formula & space group & method & result & experiment \\
\hline
SrGaSi & Pmmm & DFT (r2SCAN) & interband ε2 (0.5 eV) 6.7; interband ε2 (0.75 eV) 14; interband ε2 (1 eV) 15; interband ε2 (1.25 eV) 9.9; interband ε2 (1.5 eV) 6.1; interband ε2 (2 eV) 7.4 & - \\
RbVOBr4 & C2 & r2SCAN+rVV10 & distance to the next valence band 0.13 eV & - \\
Sc8Ni2Al & C2/m & DFT (r2SCAN) & resistivity times mean free path along worst axis 69.6 ×10⁻¹⁶ Ω m² & - \\
CuCoF4 & Cmmm & hybrid DFT (HSE06) & calculated least direct gap 3.67 eV & - \\
Ca2Pd8As & Amm2 & DFT (r2SCAN) & bulk modulus 116 GPa & - \\
RbLiY2O4 & Cmcm & DFT (r2SCAN) & energy above hull 0.0 meV/atom; cohesive energy 5.81 eV/atom; density 4.76 g/cm³ & - \\
Mg3Ni9C2P & P-3m1 & DFT (r2SCAN) & interband ε2 (3 eV) 8.8; interband ε2 (5 eV) 5.7 & - \\
Sn3(PO4)2 & C2/c & DFT (r2SCAN) & electrons per atom (filled shells, Sn 5s) 1.7; band centre from the valence band top (filled shells, Sn 5s) -3.65 eV; electrons per atom (filled shells, Sn 5p) 1.0; band centre from the valence band top (filled shells, Sn 5p) -3.77 eV; electrons per atom (filled shells, P 3p) 1.1; band centre from the valence band top (filled shells, P 3p) -6.20 eV & - \\
CuScW2O8 & C2/c & hybrid DFT (HSE06) & calculated least direct gap 2.04 eV; calculated band gap with spin-orbit coupling 1.85 eV; calculated least direct gap with spin-orbit coupling 2.01 eV & - \\
Mg2Ag4Zn3 & C2/m & DFT (r2SCAN) & nearest neighbours (Zn–Zn) 2.63 Å; nearest neighbours (Ag–Zn) 2.69 Å; nearest neighbours (Mg–Ag) 2.76 Å & - \\
Mg2NiIn & P4/mmm & DFT (r2SCAN) & colour CIELAB (L*) 85; colour CIELAB (a*) 6; colour CIELAB (b*) -5; colour CIELAB (C*) 8 & - \\
PuAgCd & P-6m2 & DFT (r2SCAN) & absorption of a small sphere in water (400 to 700 nm) 15 μm²/μm³; absorption of a small sphere in water (700 to 1350 nm) 5.0 μm²/μm³ & - \\
BaSm2Te4 & Pnma & r2SCAN+rVV10 & volume 37 Å³ per atom & volume = 36.07 Å³/atom (diffraction) \\
Li2AmO3 & Cmmm & DFT (r2SCAN) & site moments (Am) 4.70 μB & - \\
Sr2Ni9Ga & Cmmm & DFT (r2SCAN) & elastic constant (C44) 55.2 GPa; elastic constant (C55) 75.0 GPa; elastic constant (C66) 44.8 GPa & - \\
GdPuH2I4 & P-6m2 & hybrid DFT (HSE06) & calculated band gap 2.8 eV & - \\
ZnC2O4·2H2O & C2/c & hybrid DFT (HSE06) & calculated least direct gap 5.10 eV; calculated band gap with spin-orbit coupling 5.06 eV & - \\
Ni3RhSi2 & Pmc21 & DFT (r2SCAN) & reflectance (450 nm) 48 %; reflectance (550 nm) 47 %; reflectance (633 nm) 53 %; reflectance (650 nm) 53 % & - \\
K8SrTe6 & I-42m & r2SCAN+rVV10 & plasma frequency 2.23 eV; rms Fermi velocity 4.21 ×10⁵ m/s; resistivity times mean free path 112 ×10⁻¹⁶ Ω m²; lowest plasma frequency 0.34 eV; highest plasma frequency 3.83 eV; resistivity times mean free path along best axis 48.1 ×10⁻¹⁶ Ω m² & - \\
FePt5 & P-62m & DFT (r2SCAN) & reflectance (450 nm) 61 %; reflectance (550 nm) 66 %; reflectance (633 nm) 69 %; reflectance (650 nm) 70 % & - \\
Ba6SrCa2 & Fmmm & DFT (r2SCAN) & resistivity times mean free path along worst axis 72.9 ×10⁻¹⁶ Ω m²; spin polarisation of current 4 % & - \\
La5Sn4 & Pnma & DFT (r2SCAN) & elastic constant (C44) 30.6 GPa; elastic constant (C55) 23.6 GPa; elastic constant (C66) 9.3 GPa & - \\
RbKRuO4 & P21/m & DFT (r2SCAN) & electrons per atom (filled shells, O 2p) 4.8; band centre from the valence band top (filled shells, O 2p) -3.68 eV & - \\
Na3P & P63cm & DFT (r2SCAN) & electron density of states mass 0.14 m_e; effective density of conduction states at 300 K 1.4e+18 per cm³; distance to the next conduction band 1.02 eV; hole mass 2.1 m_e; hole density of states mass 4.5 m_e; effective density of valence states at 300 K 2.4e+20 per cm³ & - \\